Computed values

compound & space group & functional & result & measured \\
\hline
Dy$_{2}$O$_{3}$ (dysprosium oxide) & Ia$\bar{3}$ & optB88-vdW & lattice constant a 10.642 angstrom & a = 10.63 Å (diffraction) \\
MoI2 & Cmce & MS2 & lattice constant a 16.906 angstrom; unit cell dimension b 12.724 angstrom; c lattice constant 12.714 angstrom & a = 15.803, b = 12.562, c = 12.562 Å (diffraction, on the paper's own axes) \\
Na3Sn2ClF6 & R-3c & vdW-DF3-opt2 & lattice constant a 5.720 angstrom; c lattice constant 43.128 angstrom & a = 5.741, c = 43.503 Å (296 K, X-ray diffraction) \\
β-brass (CuZn) & Pm-3m & PBE+D3 & lattice constant a 2.910 angstrom & a = 2.948 Å (β, CsCl type) \\
Na$_{2}$In$_{2}$GeS$_{6}$ & Cc & r²SCAN+rVV10 & lattice constant a 12.164 angstrom; unit cell dimension b 7.771 angstrom; c lattice constant 12.294 angstrom; ∠(a, c) 109.05 deg & a = 12.165, b = 7.821, c = 12.236 Å (single crystal, 293 K, single-crystal X-ray diffraction, on the paper's own axes) \\
wurtzite InN & P63mc & r²SCAN0 & lattice constant a 3.522 angstrom; c lattice constant 5.671 angstrom & a = 3.533, c = 5.693 Å (hexagonal) \\
stannite copper cobalt tin sulfide & - & r²SCAN0 & lattice constant a 5.403 angstrom; c lattice constant 10.835 angstrom & a = 5.402, c = 10.805 Å (stannite, 300 K) \\
NaAsS$_{2}$ & P2$_{1}$/c & OFR2 & lattice constant a 5.769 angstrom; unit cell dimension b 11.356 angstrom; c lattice constant 5.536 angstrom; ∠(a, c) 91.02 deg & - \\
Co$_{4}$Nb$_{2}$O$_{9}$ & P$\bar{3}$c1 & revPBE & lattice constant a 5.178 angstrom; c lattice constant 14.398 angstrom & a = 5.177, c = 14.168 Å (Nb2Mn4O9 type) \\
EuZn$_{2}$P$_{2}$ & P$\bar{3}$m1 & PBE0 & lattice constant a 4.086 angstrom; c lattice constant 7.004 angstrom & a = 4.085, c = 7.002 Å (trigonal anti-La2O3 (CaAl2Si2) type, single crystal, 213 K, single-crystal X-ray diffraction) \\
CaSi$_{2}$B$_{2}$O$_{8}$ & Pnma & BLYP & lattice constant a 8.225 angstrom; unit cell dimension b 7.849 angstrom; c lattice constant 8.911 angstrom & a = 8.047 Å (powder, 298 K, Guinier-Hagg XRD with Si standard, on the paper's own axes) \\
antifluorite rubidium oxide & Fm$\bar{3}$m & r²SCAN+D4 & lattice constant a 6.730 angstrom & a = 6.74 Å (fluorite, X-ray diffraction) \\
C15 LuRh$_{2}$ & - & DFT-HSE06 & lattice constant a 7.408 angstrom & a = 7.404 Å (C15) \\
Sb2O3 & Fd-3m & PBE0 & lattice constant a 11.473 angstrom & a = 11.16 Å (D6_1 (cubic), diffraction) \\
ferroelectric sodium nitrite & - & rev-vdW-DF2 & lattice constant a 3.523 angstrom; unit cell dimension b 5.434 angstrom; c lattice constant 5.547 angstrom & a = 3.502, b = 5.379, c = 5.521 Å (30 K, diffraction, on the paper's own axes) \\
orthorhombic LaScO3 & Pnma & DFT-r2SCAN & lattice constant a 5.805 angstrom; unit cell dimension b 8.109 angstrom; c lattice constant 5.690 angstrom & a = 5.791, b = 8.095, c = 5.68 Å (diffraction, on the paper's own axes) \\
α-tin selenide & Pnma & r²SCAN+D4 & lattice constant a 11.668 angstrom; unit cell dimension b 4.122 angstrom; c lattice constant 4.654 angstrom & a = 11.497, b = 4.151, c = 4.452 Å (powder XRD, on the paper's own axes) \\
brucite (magnesium hydroxide) & - & BEEF-vdW & lattice constant a 3.209 angstrom; c lattice constant 5.157 angstrom & a = 3.147, c = 4.769 Å (brucite, 299 K, X-ray diffraction) \\
Cs$_{2}$CdGe$_{3}$Se$_{8}$ & P2$_{1}$2$_{1}$2$_{1}$ & PBE0 & lattice constant a 7.835 angstrom; unit cell dimension b 13.736 angstrom; c lattice constant 17.970 angstrom & a = 7.705, b = 12.682, c = 17.821 Å (293 K, diffraction, on the paper's own axes) \\
A15 V$_{3}$Ge & Pm$\bar{3}$n & BLYP & lattice constant a 4.821 angstrom & a = 4.769 Å (beta-W type (A15), X-ray diffraction) \\
BaSi$_{2}$O$_{5}$ (barium disilicate) & Pnma & B3LYP & lattice constant a 13.715 angstrom; unit cell dimension b 7.774 angstrom; c lattice constant 4.712 angstrom & a = 13.53, b = 7.69, c = 4.63 Å (diffraction, on the paper's own axes) \\
paraguanajuatite (bismuth selenide) & - & HSE06+D3 & lattice constant a 4.091 angstrom; c lattice constant 28.201 angstrom & a = 4.14 Å \\
MgBr$_{2}$ (magnesium bromide) & P$\bar{3}$m1 & optB86b-vdW & lattice constant a 3.841 angstrom; c lattice constant 6.261 angstrom & a = 3.822, c = 6.269 Å (hexagonal) \\
Cu2ZnSnSe4 & I-42m & RPBE & lattice constant a 5.838 angstrom; c lattice constant 11.675 angstrom & a = 5.688, c = 11.341 Å (stannite, 300 K) \\
γ-indium monoselenide & R3m & r²SCAN+D4 & lattice constant a 4.029 angstrom; c lattice constant 25.462 angstrom & a = 4, c = 24.946 Å (γ-3R, single crystal) \\
Bi$_{12}$SiO$_{20}$ (bismuth silicon oxide) & I23 & r²SCAN+rVV10 & lattice constant a 10.070 angstrom & a = 10.103 Å (single crystal) \\
monoclinic violet tungsten oxide & - & BEEF-vdW & lattice constant a 14.201 angstrom; unit cell dimension b 3.818 angstrom; c lattice constant 17.897 angstrom; ∠(a, c) 110.64 deg & a = 18.329, b = 3.784, c = 14.037 Å (polycrystal, powder X-ray diffraction, on the paper's own axes) \\
K$_{3}$B$_{6}$O$_{10}$Cl (KBOC) & R3m & r²SCAN0 & lattice constant a 10.021 angstrom; c lattice constant 8.831 angstrom & a = 10.062, c = 8.836 Å (293 K, diffraction) \\
perovskite neodymium scandate & - & MS2 & lattice constant a 5.770 angstrom; unit cell dimension b 8.014 angstrom; c lattice constant 5.559 angstrom & a = 5.777, b = 8.007, c = 5.581 Å (diffraction, on the paper's own axes) \\
diamond-cubic germanium & Fd$\bar{3}$m & DFT-r2SCAN & lattice constant a 5.673 angstrom & a = 5.657 Å (diamond, 300 K) \\
TmPt$_{2}$ & Fd$\bar{3}$m & DFT-HSE06 & lattice constant a 7.583 angstrom & a = 7.556 Å (MgCu2 type (C15)) \\
orthorhombic ZnSb & Pbca & HSEsol & lattice constant a 6.133 angstrom; unit cell dimension b 7.686 angstrom; c lattice constant 8.073 angstrom & a = 6.162 Å (orthorhombic ZnSb, single crystal, 9 K, single-crystal XRD, on the paper's own axes) \\